Computed values

| Formula | Symmetry | Case | Functional | Remark | Result | measured |
|---|---|---|---|---|---|---|
| rhombohedral Pd4Al3Si | R3, #146 | - | r²SCAN | - | near-Fermi-level density of states (DOS, window half-width ≈ 0.2 eV) 0.195 states/eV per atom | - |
| orthorhombic SnGe | Fmmm, #69 | +1.5% shear deformation between [010] and [100] | MS2 | - | near-Fermi-level density of states (DOS, window half-width ≈ 0.2 eV) 0.364 states/eV per atom; ΔE vs. the undeformed cell 0.519 meV per atom; σ_shear 0.493 GPa | - |
| orthorhombic Ag4In2SnSb | Pmm2, #25 | at p = 4.5 GPa | GGA-PBEsol | - | near-Fermi-level density of states (DOS, window half-width ≈ 0.2 eV) 0.385 states/eV per atom | - |
| hexagonal CoAg | P63/mmc, #194 | lattice parameters set to CoPd values | r²SCAN | - | near-Fermi-level density of states (DOS, window half-width ≈ 0.2 eV) 0.546 states/eV per atom; Fermi-surface average of vF 5.290 10⁵ m/s; electron spin polarization in an energy window around EF -52.51 %; largest atomic spin magnetic moment 1.952 μ_B | - |
| PbSi4C2Ge3 | R3m | +2.4% biaxial strain in the (0001) plane | GFN1-xTB (tight binding) | - | near-Fermi-level density of states (DOS, window half-width ≈ 0.2 eV) 0.215 states/eV per atom | - |
| PtPdSi2 | Pmn21 | -4.5% uniaxial strain along [100] | RPBE+SOC | - | near-Fermi-level density of states (DOS, window half-width ≈ 0.2 eV) 0.288 states/eV per atom | - |
| Ti2S3Se | P3m1 | - | rev-vdW-DF2 | - | near-Fermi-level density of states (DOS, window half-width ≈ 0.2 eV) 0.214 states/eV per atom | - |
| tetragonal LuPb2AsSe6 | P4/mmm, #123 | - | GGA-PBEsol | - | near-Fermi-level density of states (DOS, window half-width ≈ 0.2 eV) 0.649 states/eV per atom | - |
| orthorhombic NbWO4 | Cmmm, #65 | ε_biax = -0.8% in the (001) plane | GGA-PBE | doubtful: the average over energy may be far from the value at the Fermi level itself, and can even change the other way | near-Fermi-level density of states (DOS, window half-width ≈ 0.2 eV) 0.503 states/eV per atom | - |
| rhombohedral RhCo | R-3m, #166 | - | GGA-PBE | - | near-Fermi-level density of states (DOS, window half-width ≈ 0.2 eV) 1.413 states/eV per atom; Fermi-surface average of vF 3.516 10⁵ m/s; electron spin polarization in an energy window around EF -38.47 %; largest atomic spin magnetic moment 1.998 μ_B; total-energy difference E − E_P-3m1 -1.73 meV per atom | - |
| rhombohedral Zr2Ta3C5 | R-3m, #166 | ε_biax = -1.2% in the (0001) plane | RPBE | - | near-Fermi-level density of states (DOS, window half-width ≈ 0.2 eV) 0.264 states/eV per atom | - |
| monoclinic Ta4Cr2N3 | C2/m, #12 | - | LDA | - | near-Fermi-level density of states (DOS, window half-width ≈ 0.2 eV) 0.754 states/eV per atom; electron spin polarization in an energy window around EF -3.10 %; largest atomic spin magnetic moment 0.494 μ_B | - |
| WSbS3 | P3m1 | - | rSCAN | - | near-Fermi-level density of states (DOS, window half-width ≈ 0.2 eV) 0.450 states/eV per atom | - |
| monoclinic Pt2Pd2GeSi3 | Pm, #6 | +3% shear deformation between [100] and [010] | GGA-PBE | - | near-Fermi-level density of states (DOS, window half-width ≈ 0.2 eV) 0.259 states/eV per atom | - |
| hexagonal Ti6BSi2 | P-62m, #189 | ε_biax = +0.8% in the (0001) plane | GGA-PBEsol | - | near-Fermi-level density of states (DOS, window half-width ≈ 0.2 eV) 0.641 states/eV per atom; ΔE vs. the undeformed cell 1.662 meV per atom; mean in-plane stress σ∥ (positive = tensile) 2.390 GPa | - |
| rhombohedral HgPbO3 | R32, #155 | (0001) in-plane biaxial strain of +2%, no out-of-plane cell relaxation | GGA-PBE | doubtful | near-Fermi-level density of states (DOS, window half-width ≈ 0.2 eV) 0.150 states/eV per atom | - |
| rhombohedral VW | R-3m, #166 | - | WC | - | near-Fermi-level density of states (DOS, window half-width ≈ 0.2 eV) 1.115 states/eV per atom; Fermi-surface average of vF 4.497 10⁵ m/s | - |
| 2H-silver | - | - | GGA-PBE | - | near-Fermi-level density of states (DOS, window half-width ≈ 0.2 eV) 0.293 states/eV per atom; direction-averaged Drude plasma frequency 8.896 eV; unscreened plasma energy in the basal plane 8.889 eV; Drude plasma energy ħω_p along the c axis 8.911 eV; direction-averaged ρλ 8.598 10⁻¹⁶ Ω m²; (ρλ)_ab 8.421 10⁻¹⁶ Ω m² | Ag (Fm-3m): plasma energy 9.01 eV (Drude fit by eye to infrared optical constants), plasma energy 9.2 eV (optical constants), plasma energy 8.81 eV |
| Au2AgGe | Amm2 | on the lattice of Au2AgSn | r²SCAN | - | near-Fermi-level density of states (DOS, window half-width ≈ 0.2 eV) 0.340 states/eV per atom | - |
| hexagonal GaZn | P-6m2, #187 | lattice parameters set to CdZn values | GGA-PBE | - | near-Fermi-level density of states (DOS, window half-width ≈ 0.2 eV) 0.382 states/eV per atom | - |
| trigonal Au2Ga2SSe3 | P3m1, #156 | - | PBE+D3(BJ) | - | near-Fermi-level density of states (DOS, window half-width ≈ 0.2 eV) 0.566 states/eV per atom | - |
| NbN | Fm-3m | - | r²SCAN | - | near-Fermi-level density of states (DOS, window half-width ≈ 0.2 eV) 0.474 states/eV per atom | - |
| hexagonal IrCuAl6 | P-6m2, #187 | - | r²SCAN | - | near-Fermi-level density of states (DOS, window half-width ≈ 0.2 eV) 0.302 states/eV per atom | - |
| tetragonal K2ZrMoO6 | P4/mmm, #123 | at p = 8 GPa | GGA-PBEsol | - | near-Fermi-level density of states (DOS, window half-width ≈ 0.2 eV) 0.117 states/eV per atom | - |